Computed values

crystal & space group & system & functional & calculated band gap [eV] & observed \\
\hline
Ca2Al2Se5 & P-3m1 & +1.5% biaxial strain in the (0001) plane, other dimensions held & HSE06+D3 & 1.59 & - \\
monoclinic NbAs$_{2}$ & C2/m & - & r²SCAN & 0.00 & band gap = 0 eV (a metal, no gap) \\
rhombohedral LaCuSi$_{2}$ & R$\bar{3}$m & - & HSE & 0.00 & - \\
MgRh5 & P-62m & -1% biaxial strain in the (0001) plane & r²SCAN & 0.00 & - \\
Mg2Cd2SSe3 & P3m1 & +1% biaxial strain in the (11-20) plane & DD-r2SCANH & 2.84 & - \\
cubic NiGaAl & F$\bar{4}$3m & - & r²SCAN & 0.00 & - \\
LaFeRhSi2 & F222 & - & r²SCAN & 0.00 & - \\
monoclinic AuAsO$_{2}$ & P2$_{1}$/m & -0.8% equibiaxial strain in (001) & HSE & 2.39 & - \\
rhombohedral MgGa$_{2}$SiO$_{6}$ & R3 & - & EV93 & 4.15 & - \\
tetragonal ordered Ge$_{0.25}$Si$_{0.75}$ & P$\bar{4}$m2 & - & MN15 & 2.03 & - \\
tetragonal MgZnSi$_{2}$N$_{4}$ & I$\bar{4}$ & - & GGA-PBEsol & 3.19 & - \\
β-CuAlO$_{2}$ & - & - & optB88-vdW & 0.77 & - \\
orthorhombic BeHgZnTe$_{3}$ & Imm2 & - & revPBE0 & 2.26 & - \\
HP1-SiS$_{2}$ & P2$_{1}$/c & external pressure of 8 GPa & HSE06+D3 & 3.16 & - \\
tetragonal ordered K$_{0.5}$Na$_{1.5}$O & P$\bar{4}$m2 & - & HSE & 3.18 & - \\
orthorhombic Y$_{2}$Co$_{2}$Cu & Immm & with the lattice vectors of Y$_{2}$Ir$_{2}$Cu & PBEsol+DMFT & 0.00 & - \\
tetragonal FrNa$_{2}$AsS$_{4}$ & I$\bar{4}$2m & +2.25% equibiaxial strain in (100) & HSE & 3.29 & - \\
rhombohedral CNH$_{6}$F & R3m & +0.5% equibiaxial strain in (0001) & r2SCAN+D3(BJ) & 6.75 & - \\
orthorhombic ordered Sn$_{0.125}$Si$_{0.875}$ & Amm2 & - & MS2 & 0.60 & - \\
tetragonal BiCuOS & P4/nmm & - & HSE & 1.43 & band gap = 1.1 eV (tetragonal ZrCuSiAs type, powder, 300 K, UV-Vis diffuse reflectance) \\
tetragonal FeP$_{2}$ & I4/mcm & - & HISS & 0.00 & FeP2 (C18, Pnnm): band gap = 0.4 eV \\
tetragonal ZrPtNiZn & I$\bar{4}$m2 & - & HSEsol & 0.00 & - \\
MnHfH6 & R-3m & - & r2SCAN+rVV10 & 0.00 & - \\
tetragonal Ba$_{4}$PBiO & I4mm & shear strain of +2.25% between the [100] and [001] directions & HSEsol & 1.03 & - \\